Relaxed structures from a DFT study of interstitial Zn in C (Fd-3m)

They can include metastable forms and reference structures, such as a clean host or a free molecule. Learned potentials proposed many of the starting structures, and made any amorphous part.

A periodic cell (C128Zn, charge -2, net moment 2 μB), relaxed in r2SCAN with forces of up to 0.26 eV/Å left:
129
Lattice="7.1195 -7.1195 0 7.1195 0 7.1195 0 -7.1195 7.1195" pbc="T T T"
C 6.661 -5.769 1.316
C 4.898 -3.994 1.322
C 3.118 -2.205 1.323
C 1.327 -0.424 1.319
C 7.549 -8.462 2.188
C 5.742 -6.71 2.16
C 3.969 -4.917 2.176
C 2.229 -3.101 2.219
C 4.731 -5.946 2.938
C 6.664 -7.623 3.041
C 8.42 -5.773 3.111
C 3.116 -3.993 3.103
C 1.332 -2.215 3.094
C 4.894 -2.201 3.099
C 3.107 -0.426 3.096
C 7.558 -6.816 3.925
Zn 5.683 -4.83 3.876
C 7.557 -10.228 3.981
C 5.756 -8.485 3.964
C 9.338 -8.445 3.989
C 3.952 -6.709 3.951
C 2.22 -4.881 3.982
C 3.971 -3.064 4.019
C 6.571 -6.289 4.779
C 6.663 -9.349 4.866
C 4.826 -7.635 4.866
C 8.459 -7.589 4.854
C 3.108 -5.77 4.865
C 10.221 -5.763 4.874
C 1.329 -3.994 4.872
C 8.535 -3.89 4.908
C 3.085 -2.185 4.863
C 6.67 -2.195 4.875
C 4.883 -0.422 4.874
C 4.747 -3.832 5.024
C 6.804 -5.093 5.19
C 7.556 -12 5.762
C 5.775 -10.229 5.763
C 9.332 -10.22 5.763
C 3.975 -8.469 5.756
C 7.556 -8.465 5.762
C 11.103 -8.424 5.763
C 5.707 -6.84 5.758
C 2.219 -6.653 5.761
C 9.318 -6.644 5.752
C 3.977 -4.852 5.778
C 5.758 -3.04 5.809
C 7.758 -4.628 5.956
C 8.445 -9.34 6.647
C 10.211 -7.537 6.642
C 4.906 -5.776 6.619
C 6.668 -11.114 6.653
C 4.886 -9.339 6.656
C 6.646 -7.591 6.661
C 3.112 -7.546 6.651
C 1.329 -5.769 6.654
C 12.004 -5.767 6.652
C 8.486 -5.729 6.682
C 3.09 -4.004 6.669
C 10.244 -3.974 6.663
C 6.713 -3.874 6.747
C 4.891 -2.172 6.672
C 8.466 -2.175 6.67
C 6.667 -0.421 6.654
C 7.552 -13.772 7.546
C 5.776 -12.001 7.545
C 9.336 -11.995 7.541
C 7.556 -10.219 7.539
C 11.112 -10.215 7.539
C 5.783 -8.449 7.543
C 9.327 -8.438 7.535
C 12.889 -8.431 7.542
C 4.007 -6.652 7.535
C 11.103 -6.658 7.531
C 7.543 -6.642 7.518
C 5.801 -4.869 7.531
C 4.011 -10.222 7.556
C 2.227 -8.419 7.554
C 9.353 -4.875 7.56
C 7.569 -3.032 7.604
C 8.466 -11.122 8.412
C 6.659 -9.306 8.412
C 10.224 -9.333 8.428
C 12.005 -7.573 8.399
C 4.893 -7.547 8.428
C 8.434 -7.538 8.416
C 3.108 -5.77 8.43
C 6.669 -5.761 8.423
C 10.208 -5.755 8.414
C 4.888 -3.992 8.421
C 6.673 -2.193 8.446
C 8.459 -3.972 8.451
C 9.33 -13.77 9.334
C 7.577 -11.971 9.302
C 11.113 -11.998 9.317
C 5.814 -10.187 9.302
C 9.334 -10.216 9.317
C 12.895 -10.227 9.316
C 4.004 -8.432 9.327
C 7.555 -8.425 9.312
C 11.104 -8.45 9.312
C 5.776 -6.652 9.317
C 9.322 -6.66 9.309
C 7.559 -4.876 9.322
C 6.825 -10.956 10.072
C 10.218 -11.113 10.21
C 11.995 -9.355 10.199
C 8.466 -9.297 10.216
C 10.194 -7.573 10.211
C 6.666 -7.541 10.208
C 4.884 -5.766 10.208
C 8.446 -5.768 10.209
C 6.667 -3.994 10.21
C 11.112 -13.772 11.103
C 9.326 -11.991 11.124
C 12.894 -12.001 11.101
C 7.6 -10.169 11.084
C 11.108 -10.227 11.1
C 5.776 -8.429 11.104
C 9.333 -8.434 11.094
C 7.556 -6.656 11.099
C 12.004 -11.112 11.991
C 10.235 -9.318 11.997
C 8.45 -7.542 11.992
C 6.668 -5.769 11.99
C 12.893 -13.773 12.881
C 11.115 -11.995 12.885
C 9.389 -10.161 12.89
C 7.559 -8.426 12.885

A periodic cell (C128Zn, charge -2), relaxed in r2SCAN with forces of up to 0.33 eV/Å left:
129
Lattice="7.1195 -7.1195 0 7.1195 0 7.1195 0 -7.1195 7.1195" pbc="T T T"
C 6.664 -5.769 1.313
C 4.898 -3.996 1.326
C 3.118 -2.205 1.321
C 1.329 -0.423 1.319
C 7.551 -8.454 2.195
C 5.749 -6.703 2.165
C 3.978 -4.913 2.188
C 2.231 -3.099 2.218
C 6.665 -7.615 3.043
C 4.757 -5.927 2.966
C 6.822 -3.853 2.971
C 8.428 -5.772 3.103
C 3.121 -3.99 3.105
C 1.334 -2.214 3.094
C 4.897 -2.204 3.1
C 3.109 -0.427 3.095
C 7.577 -6.804 3.922
C 3.949 -6.713 3.949
C 7.558 -10.23 3.978
C 5.751 -8.491 3.961
C 9.341 -8.444 3.99
C 2.223 -4.881 3.981
Zn 5.754 -4.872 3.952
C 3.977 -3.063 4.019
C 6.595 -6.295 4.805
C 6.662 -9.352 4.863
C 4.806 -7.665 4.856
C 8.462 -7.587 4.854
C 3.112 -5.772 4.866
C 10.222 -5.76 4.868
C 1.332 -3.994 4.87
C 8.525 -3.898 4.88
C 3.089 -2.185 4.866
C 6.67 -2.187 4.875
C 4.884 -0.418 4.87
C 4.764 -3.832 5.013
C 6.677 -5.2 5.444
C 5.673 -6.887 5.733
C 9.32 -6.637 5.748
C 7.557 -11.999 5.76
C 5.772 -10.231 5.761
C 9.336 -10.221 5.762
C 3.96 -8.482 5.754
C 7.553 -8.468 5.757
C 11.105 -8.418 5.764
C 2.22 -6.654 5.758
C 3.99 -4.855 5.776
C 5.758 -3.028 5.81
C 7.763 -4.609 5.917
C 8.444 -9.339 6.645
C 6.634 -7.608 6.644
C 10.212 -7.532 6.642
C 4.927 -5.775 6.606
C 6.668 -11.113 6.652
C 4.879 -9.344 6.655
C 3.109 -7.549 6.651
C 1.332 -5.767 6.651
C 12.005 -5.765 6.651
C 8.485 -5.703 6.665
C 3.099 -4.004 6.666
C 10.242 -3.974 6.659
C 6.721 -3.861 6.747
C 4.892 -2.167 6.674
C 8.463 -2.172 6.668
C 6.668 -0.417 6.653
C 7.557 -13.771 7.544
C 5.776 -12 7.546
C 9.34 -11.993 7.537
C 7.557 -10.221 7.537
C 11.115 -10.214 7.542
C 5.777 -8.454 7.541
C 2.226 -8.421 7.548
C 9.324 -8.432 7.53
C 12.891 -8.425 7.544
C 3.994 -6.658 7.536
C 11.104 -6.654 7.533
C 7.53 -6.627 7.497
C 5.8 -4.859 7.535
C 4.008 -10.225 7.554
C 9.355 -4.867 7.556
C 7.572 -3.012 7.609
C 8.468 -11.121 8.41
C 6.657 -9.313 8.413
C 10.223 -9.329 8.422
C 12.006 -7.566 8.403
C 4.887 -7.547 8.424
C 8.429 -7.53 8.403
C 3.108 -5.771 8.427
C 6.666 -5.753 8.418
C 10.211 -5.752 8.416
C 4.888 -3.99 8.431
C 8.459 -3.964 8.45
C 6.674 -2.184 8.451
C 9.335 -13.769 9.329
C 7.582 -11.973 9.301
C 11.112 -11.997 9.316
C 5.813 -10.196 9.309
C 9.336 -10.212 9.312
C 12.893 -10.223 9.316
C 4.005 -8.434 9.326
C 7.554 -8.422 9.304
C 11.104 -8.448 9.308
C 9.32 -6.656 9.303
C 5.776 -6.65 9.309
C 7.559 -4.872 9.317
C 10.22 -11.113 10.205
C 11.996 -9.354 10.194
C 8.464 -9.293 10.209
C 10.192 -7.57 10.202
C 6.666 -7.538 10.202
C 4.886 -5.766 10.203
C 8.447 -5.764 10.204
C 6.667 -3.991 10.206
C 11.114 -13.77 11.099
C 9.328 -11.987 11.111
C 12.894 -12 11.097
C 7.598 -10.167 11.077
C 11.106 -10.228 11.095
C 5.779 -8.427 11.101
C 9.331 -8.432 11.089
C 7.555 -6.652 11.094
C 12.004 -11.113 11.986
C 10.223 -9.327 11.993
C 8.449 -7.539 11.987
C 6.668 -5.767 11.988
C 12.893 -13.771 12.879
C 11.116 -11.995 12.881
C 9.376 -10.171 12.881
C 7.56 -8.42 12.883

A periodic cell (C128Zn, charge -3, net moment 1 μB), relaxed in r2SCAN with forces of up to 0.22 eV/Å left:
129
Lattice="7.1195 -7.1195 0 7.1195 0 7.1195 0 -7.1195 7.1195" pbc="T T T"
C 3.14 -2.274 1.309
C 1.345 -0.472 1.318
C 6.666 -5.836 1.363
C 4.869 -4.049 1.365
C 7.562 -8.466 2.204
C 5.78 -6.687 2.218
C 4.003 -4.913 2.248
C 2.218 -3.108 2.216
C 6.647 -7.563 3.07
C 4.888 -5.784 3.11
C 8.434 -5.815 3.126
C 3.099 -4.005 3.119
C 6.666 -4.006 3.117
C 1.33 -2.249 3.093
C 4.884 -2.232 3.116
C 3.09 -0.476 3.119
C 5.698 -8.454 3.825
C 7.521 -10.248 3.928
C 9.297 -8.478 4.023
C 7.526 -6.707 4.019
C 3.996 -6.642 3.976
C 2.196 -4.873 4.021
C 5.775 -4.89 4.003
C 3.985 -3.115 4.009
C 6.488 -9.448 4.468
C 4.884 -7.501 4.805
C 8.407 -7.591 4.944
C 3.102 -5.773 4.888
C 6.674 -5.764 4.897
C 10.178 -5.846 4.901
C 1.285 -3.98 4.907
C 4.881 -4.002 4.895
C 8.455 -4.007 4.9
C 3.09 -2.231 4.903
C 6.669 -2.229 4.895
C 4.879 -0.459 4.897
C 6.465 -9.018 5.713
C 4.054 -8.351 5.731
C 7.57 -12.038 5.821
C 9.309 -10.217 5.799
C 11.104 -8.461 5.789
C 2.235 -6.686 5.789
C 9.307 -6.699 5.792
C 5.809 -6.62 5.784
C 3.988 -4.887 5.786
C 7.566 -4.885 5.79
C 5.774 -3.117 5.783
C 7.617 -8.332 6.057
Zn 5.394 -10.509 6.173
C 5.26 -8.778 6.424
C 3.138 -7.563 6.654
C 10.219 -7.573 6.687
C 1.354 -5.815 6.665
C 4.893 -5.77 6.67
C 8.455 -5.768 6.7
C 12.001 -5.815 6.676
C 3.092 -4.004 6.672
C 6.671 -4.001 6.673
C 10.209 -4.05 6.699
C 4.88 -2.231 6.672
C 8.465 -2.233 6.669
C 6.672 -0.459 6.67
C 8.489 -9.327 6.765
C 6.766 -7.38 6.832
C 6.836 -11.286 6.85
C 2.253 -8.473 7.546
C 7.569 -13.819 7.565
C 5.821 -12.083 7.623
C 9.337 -12.025 7.572
C 3.928 -10.375 7.642
C 7.594 -10.266 7.625
C 11.103 -10.24 7.56
C 9.358 -8.458 7.609
C 12.892 -8.461 7.556
C 5.834 -8.297 7.636
C 4.004 -6.671 7.566
C 11.112 -6.687 7.565
C 7.603 -6.571 7.648
C 5.776 -4.886 7.565
C 9.327 -4.905 7.563
C 7.562 -3.116 7.56
C 11.997 -7.575 8.445
C 4.878 -4.011 8.441
C 6.665 -2.234 8.437
C 8.465 -11.132 8.494
C 6.671 -9.335 8.471
C 10.218 -9.345 8.458
C 4.891 -7.536 8.487
C 8.464 -7.543 8.494
C 3.106 -5.793 8.453
C 10.228 -5.79 8.464
C 6.676 -5.749 8.487
C 8.447 -4.008 8.456
C 9.331 -13.816 9.345
C 11.106 -12.026 9.339
C 5.767 -10.241 9.343
C 12.877 -10.245 9.314
C 3.997 -8.47 9.338
C 11.081 -8.465 9.309
C 7.541 -4.89 9.347
C 7.554 -12.038 9.362
C 9.33 -10.249 9.355
C 7.562 -8.454 9.366
C 5.769 -6.669 9.363
C 9.34 -6.669 9.37
C 10.195 -11.131 10.216
C 8.454 -9.345 10.248
C 11.94 -9.344 10.151
C 6.668 -7.564 10.249
C 10.226 -7.562 10.233
C 4.885 -5.812 10.225
C 8.44 -5.774 10.248
C 6.657 -4.031 10.204
C 11.095 -13.824 11.121
C 9.317 -12.041 11.124
C 12.859 -12.044 11.102
C 11.075 -10.266 11.08
C 7.559 -10.24 11.129
C 5.772 -8.46 11.128
C 9.349 -8.461 11.137
C 7.553 -6.671 11.141
C 11.837 -11.278 11.858
C 10.257 -9.354 12.021
C 8.458 -7.567 12.019
C 6.655 -5.785 12.026
C 12.891 -13.807 12.907
C 11.049 -12.09 12.86
C 9.358 -10.245 12.911
C 7.565 -8.464 12.903

A periodic cell (C128Zn), relaxed in r2SCAN with forces of up to 0.37 eV/Å left:
129
Lattice="7.1195 -7.1195 0 7.1195 0 7.1195 0 -7.1195 7.1195" pbc="T T T"
C 6.661 -5.769 1.312
C 4.897 -3.996 1.322
C 3.117 -2.207 1.322
C 1.327 -0.427 1.317
C 7.552 -8.468 2.183
C 5.748 -6.711 2.156
C 3.967 -4.912 2.175
C 2.229 -3.101 2.216
C 4.74 -5.938 2.948
C 6.659 -7.631 3.029
C 8.429 -5.775 3.1
C 3.115 -3.996 3.103
C 1.332 -2.22 3.093
C 4.896 -2.202 3.103
C 3.108 -0.429 3.096
C 7.573 -6.831 3.906
Zn 5.694 -4.859 3.899
C 7.555 -10.23 3.98
C 5.756 -8.487 3.964
C 9.343 -8.452 3.986
C 3.948 -6.711 3.956
C 2.217 -4.882 3.983
C 3.982 -3.072 4.014
C 6.585 -6.302 4.785
C 6.661 -9.352 4.867
C 4.822 -7.63 4.865
C 8.46 -7.596 4.858
C 3.106 -5.771 4.867
C 10.223 -5.76 4.872
C 1.328 -3.994 4.872
C 8.536 -3.87 4.884
C 3.092 -2.193 4.871
C 6.672 -2.182 4.878
C 4.883 -0.418 4.872
C 4.77 -3.842 5.039
C 6.872 -5.113 5.095
C 9.317 -6.641 5.747
C 7.555 -11.999 5.762
C 5.773 -10.231 5.764
C 9.332 -10.222 5.764
C 3.976 -8.468 5.76
C 7.554 -8.468 5.761
C 11.103 -8.42 5.762
C 5.698 -6.826 5.777
C 2.217 -6.653 5.763
C 3.974 -4.863 5.789
C 5.758 -3.027 5.815
C 7.733 -4.625 5.942
C 8.444 -9.339 6.65
C 10.21 -7.536 6.642
C 4.894 -5.776 6.636
C 6.667 -11.114 6.653
C 4.887 -9.34 6.657
C 6.654 -7.594 6.664
C 3.11 -7.547 6.652
C 1.328 -5.767 6.654
C 12.004 -5.767 6.651
C 8.471 -5.726 6.677
C 3.088 -3.996 6.672
C 10.244 -3.976 6.662
C 6.681 -3.867 6.743
C 4.882 -2.164 6.676
C 8.463 -2.175 6.668
C 6.667 -0.418 6.655
C 7.555 -13.772 7.546
C 5.775 -12 7.544
C 9.335 -11.995 7.543
C 7.557 -10.221 7.539
C 11.109 -10.212 7.544
C 5.779 -8.45 7.548
C 9.325 -8.435 7.533
C 12.889 -8.428 7.543
C 4.001 -6.657 7.543
C 11.102 -6.657 7.529
C 7.541 -6.641 7.525
C 5.791 -4.867 7.538
C 4.009 -10.222 7.557
C 2.226 -8.422 7.554
C 9.35 -4.872 7.558
C 7.566 -3.042 7.596
C 8.465 -11.115 8.415
C 6.666 -9.31 8.416
C 10.221 -9.329 8.427
C 11.999 -7.57 8.401
C 4.891 -7.549 8.433
C 8.436 -7.537 8.417
C 3.107 -5.768 8.432
C 6.666 -5.76 8.429
C 10.206 -5.76 8.412
C 4.883 -3.99 8.427
C 8.457 -3.975 8.45
C 6.669 -2.197 8.441
C 9.335 -13.776 9.329
C 7.58 -11.98 9.301
C 11.112 -11.998 9.32
C 5.806 -10.191 9.31
C 9.336 -10.211 9.317
C 12.893 -10.226 9.317
C 4.002 -8.436 9.329
C 7.555 -8.42 9.313
C 11.104 -8.45 9.312
C 5.774 -6.653 9.319
C 9.321 -6.657 9.311
C 7.558 -4.875 9.322
C 6.828 -10.958 10.094
C 10.221 -11.109 10.209
C 11.994 -9.354 10.199
C 8.47 -9.286 10.209
C 10.194 -7.571 10.206
C 6.666 -7.536 10.209
C 4.885 -5.765 10.21
C 8.444 -5.766 10.21
C 6.665 -3.994 10.21
C 11.112 -13.772 11.101
C 9.331 -11.987 11.119
C 12.893 -12 11.101
C 11.109 -10.225 11.101
C 7.606 -10.148 11.084
C 5.777 -8.425 11.104
C 9.335 -8.428 11.095
C 7.555 -6.653 11.101
C 12.004 -11.113 11.99
C 10.234 -9.317 11.994
C 8.449 -7.538 11.993
C 6.667 -5.767 11.992
C 12.893 -13.772 12.881
C 11.116 -11.995 12.885
C 9.387 -10.164 12.892
C 7.56 -8.419 12.888

A periodic cell (C128Zn, charge -4), relaxed in r2SCAN with forces of up to 0.26 eV/Å left:
129
Lattice="7.1195 -7.1195 0 7.1195 0 7.1195 0 -7.1195 7.1195" pbc="T T T"
C 6.665 -5.766 1.314
C 4.898 -3.993 1.326
C 3.113 -2.207 1.319
C 1.33 -0.425 1.319
C 7.547 -8.455 2.194
C 5.742 -6.703 2.165
C 3.978 -4.912 2.186
C 2.228 -3.101 2.213
C 4.745 -5.93 2.957
C 6.667 -7.614 3.051
C 8.428 -5.769 3.11
C 3.118 -3.989 3.105
C 1.334 -2.212 3.095
C 4.898 -2.199 3.1
C 3.107 -0.426 3.095
C 7.567 -6.805 3.935
Zn 5.745 -4.856 3.94
C 7.556 -10.227 3.979
C 5.754 -8.487 3.963
C 9.335 -8.446 3.989
C 3.955 -6.708 3.95
C 2.225 -4.879 3.982
C 3.97 -3.06 4.02
C 8.464 -7.589 4.85
C 6.584 -6.294 4.793
C 6.666 -9.351 4.863
C 4.815 -7.66 4.86
C 3.11 -5.767 4.867
C 10.223 -5.761 4.87
C 1.33 -3.992 4.869
C 8.527 -3.905 4.891
C 3.087 -2.182 4.864
C 6.67 -2.195 4.877
C 4.884 -0.422 4.871
C 4.747 -3.823 5.012
C 6.668 -5.174 5.441
C 5.694 -6.884 5.734
C 7.554 -11.999 5.761
C 5.772 -10.229 5.762
C 9.334 -10.218 5.763
C 3.965 -8.481 5.755
C 7.56 -8.467 5.757
C 11.107 -8.421 5.765
C 2.221 -6.657 5.76
C 9.33 -6.635 5.761
C 3.983 -4.847 5.773
C 5.754 -3.034 5.812
C 7.762 -4.626 5.926
C 8.447 -9.337 6.643
C 6.635 -7.592 6.649
C 10.21 -7.531 6.64
C 4.935 -5.765 6.598
C 6.669 -11.113 6.65
C 4.881 -9.343 6.655
C 3.106 -7.547 6.65
C 1.332 -5.768 6.652
C 12.006 -5.767 6.65
C 8.508 -5.724 6.668
C 3.1 -4.006 6.663
C 10.243 -3.976 6.659
C 6.717 -3.879 6.736
C 4.891 -2.168 6.672
C 8.461 -2.178 6.666
C 6.665 -0.419 6.653
C 7.554 -13.77 7.545
C 5.778 -12.001 7.545
C 9.338 -11.994 7.537
C 7.559 -10.218 7.537
C 11.115 -10.216 7.543
C 5.782 -8.45 7.538
C 2.224 -8.42 7.55
C 9.326 -8.434 7.53
C 12.888 -8.425 7.543
C 3.994 -6.655 7.535
C 11.105 -6.655 7.532
C 7.533 -6.629 7.495
C 5.798 -4.862 7.532
C 4.008 -10.224 7.553
C 9.359 -4.879 7.552
C 7.568 -3.018 7.605
C 8.467 -11.123 8.409
C 6.654 -9.31 8.409
C 10.219 -9.33 8.424
C 12.011 -7.566 8.404
C 4.888 -7.546 8.423
C 8.438 -7.53 8.408
C 3.108 -5.773 8.427
C 6.668 -5.756 8.411
C 10.214 -5.749 8.414
C 4.884 -3.99 8.433
C 8.456 -3.959 8.449
C 6.671 -2.187 8.449
C 9.33 -13.769 9.331
C 7.582 -11.969 9.3
C 11.112 -11.997 9.316
C 5.817 -10.191 9.304
C 9.338 -10.213 9.313
C 12.894 -10.222 9.313
C 4.005 -8.433 9.326
C 7.556 -8.423 9.306
C 11.105 -8.448 9.31
C 9.319 -6.657 9.305
C 5.776 -6.65 9.305
C 7.56 -4.87 9.315
C 6.823 -10.969 10.08
C 10.219 -11.118 10.208
C 12 -9.353 10.197
C 8.465 -9.297 10.212
C 10.194 -7.568 10.207
C 6.667 -7.538 10.202
C 4.884 -5.767 10.205
C 8.443 -5.765 10.204
C 6.668 -3.994 10.205
C 11.112 -13.769 11.098
C 9.331 -11.995 11.11
C 12.898 -12 11.095
C 7.596 -10.175 11.082
C 11.106 -10.226 11.098
C 5.777 -8.428 11.102
C 9.331 -8.434 11.091
C 7.556 -6.654 11.093
C 12.004 -11.111 11.988
C 10.226 -9.327 11.997
C 8.449 -7.543 11.99
C 6.668 -5.766 11.988
C 12.897 -13.773 12.883
C 11.111 -11.997 12.884
C 9.376 -10.168 12.886
C 7.56 -8.426 12.883

A periodic cell (C128Zn, charge -3, net moment 1 μB), relaxed in r2SCAN with forces of up to 0.25 eV/Å left:
129
Lattice="7.1195 -7.1195 0 7.1195 0 7.1195 0 -7.1195 7.1195" pbc="T T T"
C 6.664 -5.768 1.315
C 4.898 -3.995 1.325
C 3.116 -2.205 1.32
C 1.328 -0.424 1.319
C 7.548 -8.454 2.195
C 5.744 -6.702 2.167
C 3.977 -4.913 2.186
C 2.229 -3.1 2.216
C 6.666 -7.612 3.049
C 4.746 -5.929 2.957
C 8.427 -5.771 3.108
C 3.119 -3.99 3.105
C 1.333 -2.212 3.094
C 4.897 -2.201 3.1
C 3.108 -0.426 3.095
C 7.569 -6.802 3.933
C 3.953 -6.71 3.949
Zn 5.742 -4.857 3.939
C 7.557 -10.228 3.979
C 5.753 -8.488 3.962
C 9.338 -8.444 3.99
C 2.224 -4.881 3.981
C 3.971 -3.06 4.019
C 6.585 -6.292 4.796
C 6.664 -9.351 4.863
C 4.813 -7.661 4.859
C 8.465 -7.586 4.853
C 3.112 -5.769 4.865
C 10.223 -5.762 4.869
C 1.331 -3.992 4.87
C 8.527 -3.905 4.887
C 3.087 -2.182 4.864
C 6.67 -2.193 4.876
C 4.885 -0.42 4.871
C 4.75 -3.823 5.012
C 6.668 -5.176 5.439
C 5.689 -6.884 5.733
C 7.556 -11.999 5.761
C 5.773 -10.23 5.761
C 9.335 -10.22 5.763
C 3.963 -8.48 5.754
C 7.557 -8.466 5.758
C 11.105 -8.42 5.764
C 2.22 -6.655 5.758
C 9.326 -6.638 5.755
C 3.987 -4.849 5.772
C 5.755 -3.033 5.81
C 7.763 -4.624 5.925
C 8.446 -9.339 6.644
C 6.636 -7.599 6.647
C 10.212 -7.533 6.641
C 4.935 -5.767 6.598
C 6.668 -11.114 6.651
C 4.882 -9.342 6.656
C 3.109 -7.548 6.65
C 1.332 -5.768 6.652
C 12.005 -5.766 6.651
C 8.499 -5.716 6.668
C 3.1 -4.005 6.664
C 10.242 -3.975 6.659
C 6.717 -3.875 6.739
C 4.892 -2.169 6.673
C 8.462 -2.175 6.668
C 6.667 -0.419 6.654
C 7.555 -13.77 7.545
C 5.777 -12.001 7.546
C 9.339 -11.993 7.537
C 7.558 -10.22 7.537
C 11.114 -10.215 7.542
C 5.781 -8.452 7.539
C 2.225 -8.421 7.548
C 9.326 -8.434 7.53
C 12.889 -8.426 7.543
C 3.995 -6.655 7.534
C 11.106 -6.655 7.533
C 7.535 -6.629 7.497
C 5.799 -4.861 7.532
C 4.009 -10.224 7.553
C 9.357 -4.874 7.555
C 7.569 -3.017 7.605
C 8.468 -11.122 8.41
C 6.656 -9.311 8.411
C 10.222 -9.33 8.424
C 12.008 -7.567 8.404
C 4.887 -7.546 8.422
C 8.434 -7.531 8.407
C 3.108 -5.773 8.427
C 6.668 -5.753 8.413
C 10.213 -5.75 8.416
C 4.887 -3.99 8.432
C 8.458 -3.963 8.448
C 6.673 -2.186 8.449
C 9.332 -13.768 9.331
C 7.58 -11.97 9.302
C 11.112 -11.997 9.316
C 5.815 -10.193 9.307
C 9.336 -10.214 9.314
C 12.893 -10.222 9.315
C 4.005 -8.433 9.326
C 7.555 -8.423 9.306
C 11.105 -8.448 9.31
C 9.321 -6.657 9.305
C 5.777 -6.649 9.307
C 7.559 -4.872 9.315
C 6.823 -10.969 10.084
C 10.22 -11.116 10.207
C 11.998 -9.353 10.197
C 8.464 -9.297 10.212
C 10.193 -7.57 10.207
C 6.667 -7.538 10.202
C 4.886 -5.767 10.203
C 8.445 -5.765 10.204
C 6.668 -3.992 10.205
C 11.114 -13.77 11.099
C 9.329 -11.992 11.112
C 12.896 -11.999 11.096
C 7.596 -10.174 11.081
C 11.107 -10.228 11.097
C 5.779 -8.428 11.101
C 9.331 -8.434 11.091
C 7.556 -6.653 11.094
C 12.005 -11.112 11.987
C 10.225 -9.327 11.996
C 8.449 -7.542 11.988
C 6.668 -5.766 11.988
C 12.895 -13.772 12.881
C 11.114 -11.995 12.883
C 9.376 -10.171 12.883
C 7.559 -8.424 12.883

A periodic cell (C128Zn, charge -1, net moment 1 μB), relaxed in r2SCAN with forces of up to 0.37 eV/Å left:
129
Lattice="7.1195 -7.1195 0 7.1195 0 7.1195 0 -7.1195 7.1195" pbc="T T T"
C 6.663 -5.769 1.312
C 4.899 -3.996 1.324
C 3.118 -2.205 1.322
C 1.328 -0.424 1.318
C 7.552 -8.46 2.189
C 5.748 -6.708 2.16
C 3.973 -4.912 2.183
C 2.232 -3.1 2.218
C 6.662 -7.624 3.035
C 4.749 -5.932 2.958
C 8.427 -5.772 3.103
C 3.119 -3.993 3.105
C 1.335 -2.216 3.093
C 4.899 -2.204 3.101
C 3.109 -0.428 3.095
C 7.572 -6.815 3.913
Zn 5.73 -4.863 3.92
C 7.557 -10.228 3.978
C 5.752 -8.49 3.961
C 9.341 -8.446 3.989
C 3.946 -6.712 3.952
C 2.219 -4.882 3.982
C 3.979 -3.068 4.018
C 6.584 -6.304 4.789
C 6.661 -9.351 4.864
C 4.81 -7.646 4.86
C 8.46 -7.589 4.855
C 3.109 -5.771 4.866
C 10.223 -5.76 4.87
C 1.328 -3.993 4.871
C 8.529 -3.884 4.888
C 3.09 -2.189 4.867
C 6.67 -2.188 4.876
C 4.884 -0.418 4.872
C 4.767 -3.845 5.026
C 6.765 -5.162 5.287
C 9.319 -6.638 5.747
C 7.556 -12 5.761
C 5.772 -10.229 5.762
C 9.333 -10.221 5.763
C 3.968 -8.475 5.755
C 7.554 -8.467 5.758
C 11.104 -8.42 5.762
C 5.68 -6.856 5.753
C 2.218 -6.653 5.76
C 3.977 -4.858 5.786
C 5.755 -3.028 5.815
C 7.756 -4.608 5.936
C 8.444 -9.339 6.647
C 10.211 -7.534 6.641
C 4.896 -5.782 6.625
C 6.667 -11.113 6.65
C 4.882 -9.341 6.656
C 6.644 -7.598 6.653
C 3.109 -7.548 6.65
C 1.329 -5.768 6.652
C 12.004 -5.766 6.651
C 8.481 -5.713 6.675
C 3.091 -4 6.669
C 10.244 -3.972 6.661
C 4.886 -2.166 6.675
C 8.465 -2.171 6.668
C 6.668 -0.419 6.654
C 6.71 -3.856 6.752
C 7.555 -13.772 7.545
C 5.776 -12 7.544
C 9.337 -11.994 7.54
C 7.557 -10.222 7.537
C 11.111 -10.214 7.542
C 5.78 -8.451 7.545
C 9.325 -8.433 7.531
C 12.889 -8.427 7.544
C 4 -6.657 7.539
C 11.103 -6.656 7.531
C 7.537 -6.634 7.512
C 5.799 -4.864 7.533
C 4.01 -10.222 7.557
C 2.227 -8.419 7.552
C 9.355 -4.868 7.56
C 7.572 -3.025 7.606
C 8.467 -11.12 8.411
C 6.662 -9.311 8.412
C 10.221 -9.33 8.424
C 12.002 -7.568 8.402
C 4.892 -7.547 8.428
C 8.432 -7.533 8.409
C 3.107 -5.769 8.43
C 6.667 -5.758 8.424
C 10.21 -5.756 8.415
C 4.888 -3.992 8.423
C 6.673 -2.189 8.447
C 8.461 -3.969 8.452
C 9.334 -13.773 9.33
C 7.582 -11.974 9.298
C 11.113 -11.998 9.317
C 5.813 -10.192 9.306
C 9.336 -10.214 9.314
C 12.894 -10.225 9.314
C 4.006 -8.435 9.328
C 7.555 -8.421 9.307
C 11.103 -8.45 9.309
C 5.776 -6.653 9.316
C 9.321 -6.657 9.306
C 7.559 -4.873 9.32
C 6.824 -10.967 10.086
C 10.22 -11.112 10.207
C 11.994 -9.356 10.195
C 8.467 -9.291 10.208
C 10.192 -7.571 10.203
C 6.668 -7.539 10.207
C 4.886 -5.765 10.207
C 8.446 -5.766 10.207
C 6.666 -3.992 10.207
C 11.113 -13.771 11.1
C 9.328 -11.988 11.118
C 12.894 -11.999 11.099
C 7.601 -10.16 11.079
C 11.106 -10.226 11.098
C 5.779 -8.427 11.104
C 9.333 -8.431 11.091
C 7.556 -6.653 11.098
C 12.003 -11.112 11.988
C 10.229 -9.322 11.994
C 8.449 -7.54 11.989
C 6.667 -5.767 11.99
C 12.894 -13.772 12.881
C 11.115 -11.994 12.884
C 9.382 -10.165 12.886
C 7.559 -8.421 12.884
